Co2In3 (space group P-3m1) by rMS-RPBEl (remark: doubtful) → V/N 17.9 Å^3/atom
MgRh4Al3 (space group Cmmm), biaxial ε∥ = +0.5%, (001) plane by r2SCAN → V/N 13.6 Å^3/atom
Sc2PdAu (space group P4/mmm) by PET-OMat-S (machine-learned potential) → V/N 19.0 Å^3/atom
Y5BSe4 (space group I4/m) by MACE-MPA-0 (machine-learned potential) → V/N 23.3 Å^3/atom
SrTiO3 (space group P4mm) by SevenNet-l3i5+D3(BJ) (machine-learned potential) → V/N 12.0 Å^3/atom [measured: SrTiO3 (Pm-3m): volume 11.91 Å³/atom (diffraction)]
Sr3Sc2HfO9 (space group P-3m1) by r2SCAN → V/N 13.9 Å^3/atom
α′-Ag3In, uniaxial [111] strain of +2.4% by PET-OMat-S (machine-learned potential) → V/N 19.2 Å^3/atom [measured: unstrained Ag3In (Pm-3m): volume 17.79 Å³/atom (diffraction)]
Au2Al2C3 (space group R3m) by PET-MAD-S 1.6 (machine-learned potential) → V/N 13.3 Å^3/atom
K2BrI (space group P4/mmm) by PBEsol → V/N 39.1 Å^3/atom
SrY2S3 (space group P-3m1), P3m1 atomic arrangement with 17% mixed pairs by r2SCAN → V/N 22.9 Å^3/atom
BaNbS3 (space group Pm-3m), biaxial ε∥ = +0.5%, (001) plane by HSE12s → V/N 22.9 Å^3/atom
Ti2FePd9 (space group P4/mmm) by PET-OMat-S (machine-learned potential) → V/N 15.0 Å^3/atom
MoAu4 (space group I4/m) by MACE-MPA-0 (machine-learned potential) → V/N 17.4 Å^3/atom
Ba4SrPbN2Bi2 (space group Cmmm) by PBEsol → V/N 30.7 Å^3/atom
NpP (space group Pm-3m) by HSE06 → V/N 21.2 Å^3/atom
Hf2CrSi2 (space group C2/m) by PBEsol → V/N 15.8 Å^3/atom
In6GaSb7 (space group R3) by GAM → V/N 37.5 Å^3/atom
Al7As3Bi4 (space group R3m) by SevenNet-l3i5 (machine-learned potential) → V/N 28.8 Å^3/atom
scheelite-type ScVO4 (space group I41/a), biaxial ε∥ = +1%, (001) plane by r2SCAN → V/N 10.6 Å^3/atom [measured: unstrained ScVO4 (I41/amd): volume 11.72 Å³/atom (diffraction)]
Ti4Al2CN (space group P-31m), 10 GPa by PBEsol → V/N 12.5 Å^3/atom
Ag2F3 (space group P4/mmm) by r2SCAN → V/N 17.6 Å^3/atom
Sc2Pd2Pb (space group P4/mbm), biaxial ε∥ = +3%, (110) plane by PBEsol → V/N 19.6 Å^3/atom
Hf5Al (space group P-62m) by r2SCAN → V/N 21.0 Å^3/atom
C4H8N2O2Se (space group P-1), -3% uniaxial strain along [010] by HSE06+D3 → V/N 9.8 Å^3/atom